1. CuMnLaC [P4/nmm]: DFT (r2SCAN) average QTAIM charge of La 1.40 e, average QTAIM charge of Mn 0.76 e, average QTAIM charge of Cu -0.46 e, average QTAIM charge of C -1.70 e
2. GaRhTa [P-62m]: DFT (r2SCAN) worst-axis ρ_0λ 31.5 ×10⁻¹⁶ Ω m²
3. C14H14BrNO4 [P2_1]: r2SCAN+rVV10 electron effective mass m* 26.00 m0
4. Rb2Ba3Cu2Sb2S10 [C2/m]: r2SCAN+rVV10 average QTAIM charge of Rb 0.83 e, average QTAIM charge of Ba 1.50 e, average QTAIM charge of Cu 0.46 e, average QTAIM charge of Sb 1.09 e, average QTAIM charge of S -0.93 e
5. Sr2Pd4Ga3Al [P-4m2]: DFT (r2SCAN) hyperbolic spectral bandwidth Δ(ħω) 0.00 eV, mean ε2 over 800–2500 nm (interband only, no Drude term) 43
6. Cu2Pd5Sc [Pbam]: DFT (r2SCAN) magnitude of e²qQ/h at the Cu site 8.28 MHz, frequency of the uppermost Cu NQR line 4.36 MHz
7. Sr2Au3Ga5 [Ibam]: DFT (r2SCAN) gold 5d occupation number per atom 9.6, centre of gravity of the occupied Au 5d states with respect to the Fermi energy -5.10 eV, gallium 4s occupation number per atom 1.3, centre of gravity of the occupied Ga 4s states with respect to the Fermi energy -6.33 eV, gallium 4p occupation number per atom 2.4, centre of gravity of the occupied Ga 4p states with respect to the Fermi energy -3.06 eV
8. monoclinic SnCsCl3: r2SCAN+rVV10 shifted to the HSE06 gap n_b(589 nm) 1.90, refractive index at 589 nm normal to the ab plane 1.95, n_a(589 nm) 2.05
9. Au3Cu2Pt [C2/m]: DFT (r2SCAN) volume-normalised absorption cross-section of a small spherical particle in water over 400–700 nm 22 μm²/μm³, volume-normalised absorption cross-section of a small spherical particle in water over 700–1350 nm 4.2 μm²/μm³
10. CuRb2Te2 [C2/m]: r2SCAN+rVV10 interband part of Im ε(ω) at a photon energy of 3 eV 0.31, interband part of Im ε(ω) at a photon energy of 5 eV 4.9
11. Pt6FeSc [P4/mmm]: DFT (r2SCAN) volume magnetization μ_0M 0.50 T, P(E_F) -1 %
12. MgCa6Sr [Amm2]: DFT (r2SCAN) Ca–Mg nearest-neighbor distance 3.80 Å, nearest-neighbour Ca–Ca distance 3.82 Å, Sr–Ca nearest-neighbor distance 3.83 Å
13. Ca2Pd4InSi3 [P-4m2]: DFT (r2SCAN) intraband plasma frequency 4.91 eV, v_F,rms 6.02 ×10⁵ m/s, ρλ 13.0 ×10⁻¹⁶ Ω m², minimum plasma frequency 4.03 eV, maximum plasma frequency 5.30 eV, product of resistivity and electron mean free path along the most favourable axis 10.7 ×10⁻¹⁶ Ω m²
14. hexagonal Co2Ge: DFT (r2SCAN) largest sphere-integrated spin magnetic moment 1.57 Bohr magnetons, energy of the lowest competing magnetic order relative to the lowest altermagnetic order -68 meV per magnetic atom
15. DyCsSiS4 [P2_12_12_1]: r2SCAN+rVV10 average volume per atom 26.3 Å³/atom; vs expt.: volume 26.71 Å³/atom (diffraction)
16. Pd4AcEu [F-43m]: DFT (r2SCAN) magnetic moment 1.20 μB/atom